First-principles data

RuZrSi4 (Amm2, No. 38) by PET-OMat-S (machine-learned potential) → volume per atom 15.0 A^3/atom
Ga3P2As (Cc, No. 9) by GFN1-xTB (tight binding) → volume per atom 22.9 A^3/atom
TiO2-II, +1.5% biaxial strain parallel to (010) by PET-MAD-S 1.6 (machine-learned potential) → volume per atom 10.4 A^3/atom [experiment: unstrained TiO2 (P42/mnm): volume = 10.41 Å³/atom (diffraction)]
Zn3As2 (Pn-3m) by r²SCAN → volume per atom 20.1 A^3/atom [experiment: volume = 19.61 Å³/atom (diffraction)]
As2Se3 (C2/m, No. 12) by r²SCAN+rVV10 → volume per atom 24.2 A^3/atom [experiment: volume = 23.13 Å³/atom (diffraction)]
wurtzite BN, at p = 8 GPa by GGA-PBE → volume per atom 5.8 A^3/atom [experiment: BN (F-43m) at ambient pressure: volume = 5.91 Å³/atom (diffraction)]
ScCu2InO4 (P2/m), -1% biaxial strain in the (001) plane by GGA-PBE → volume per atom 13.5 A^3/atom
AgO4I (I-42m) by PET-OMAD-S+D3(BJ) (machine-learned potential) → volume per atom 15.2 A^3/atom [experiment: AgO4I (I41/a): volume = 14.51 Å³/atom (diffraction)]
NbTa2Si6 (C222, No. 21), +2% biaxial strain parallel to (001) by GGA-PBEsol → volume per atom 14.8 A^3/atom
cubic BaCl2 (Fm-3m, No. 225) by AM05 → volume per atom 32.6 A^3/atom [experiment: volume = 32.95 Å³/atom (diffraction)]
cubic TiPbO3 (Pm-3m, No. 221) by PBE+SOC → volume per atom 12.4 A^3/atom [experiment: TiPbO3 (P4mm): volume = 12.67 Å³/atom (158 K, diffraction)]
Ti2SrBa3O8 (Amm2, No. 38) by GGA-PBEsol → volume per atom 14.6 A^3/atom
orthorhombic CrVO4 (Cmcm) by GGA-PBE → volume per atom 11.9 A^3/atom [experiment: volume = 11.38 Å³/atom (diffraction)]
Ga2InScO6 (Cm, No. 8) by MACE-MPA-0 (machine-learned potential) → volume per atom 12.5 A^3/atom
WMo2VTe8 (Pm), -0.5% biaxial strain in the (001) plane by PBE+D3(BJ) → volume per atom 23.7 A^3/atom
In3Ni4Au (P-6m2, No. 187) by GGA-PBEsol → volume per atom 16.3 A^3/atom
Au by PET-OMat-S (machine-learned potential) → volume per atom 17.9 A^3/atom [experiment: volume = 16.88 Å³/atom (293 K, diffraction)]
Ru2GeSi (Fm-3m, No. 225) by SevenNet-l3i5 (machine-learned potential) → volume per atom 13.3 A^3/atom
Y2O3 (P-421c) by GGA-PBEsol → volume per atom 17.5 A^3/atom [experiment: Y2O3 (Ia-3): volume = 14.89 Å³/atom (diffraction)]
EuNi2As2 (I4/mmm) by SCAN → volume per atom 16.4 A^3/atom
CdHgTe2 (R3m) by Stillinger-Weber (force field) → volume per atom 33.8 A^3/atom
hübnerite (WMnO4), NM calculation by GGA-PBEsol → volume per atom 9.8 A^3/atom [experiment: WMnO4 (P2/c): volume = 11.58 Å³/atom (diffraction)]
Sb2S3 (R-3m), -1.5% biaxial strain in the (0001) plane by PET-OMAD-S+D3(BJ) (machine-learned potential) → volume per atom 22.0 A^3/atom [experiment: unstrained Sb2S3 (Pnma): volume = 24.30 Å³/atom (diffraction)]
GaAlSb2 (P3m1) by PBE+D3(BJ) → volume per atom 29.3 A^3/atom
ZnCdO2 (R3m, No. 160), +1% biaxial strain parallel to (0001) by GGA-PBEsol → volume per atom 13.9 A^3/atom
Sc4YN5 (I4/mmm) by GGA-PBE → volume per atom 12.3 A^3/atom
Mo2STe3 (P-6m2), P3m1 order with 12% unlike pairs by rev-vdW-DF2 → volume per atom 23.5 A^3/atom
Pu2C3-type Lu2C3 (I-43d, No. 220) by PET-OMat-S (machine-learned potential) → volume per atom 12.8 A^3/atom
ZnHg3Se2TeS (Pm, No. 6), -2% biaxial strain parallel to (001) by GGA-PBEsol → volume per atom 27.1 A^3/atom
Pt5CoGeSi5 (Pm, No. 6) by GGA-PBE → volume per atom 14.5 A^3/atom
Ta3O2 (Aem2) by MACE-MPA-0 (machine-learned potential) → volume per atom 14.0 A^3/atom
LuKS2 (R-3m, No. 166), at p = 0.5 GPa by GGA-PBE → volume per atom 24.9 A^3/atom [experiment: LuKS2 (R-3m) at ambient pressure: volume = 24.61 Å³/atom (301 K, diffraction)]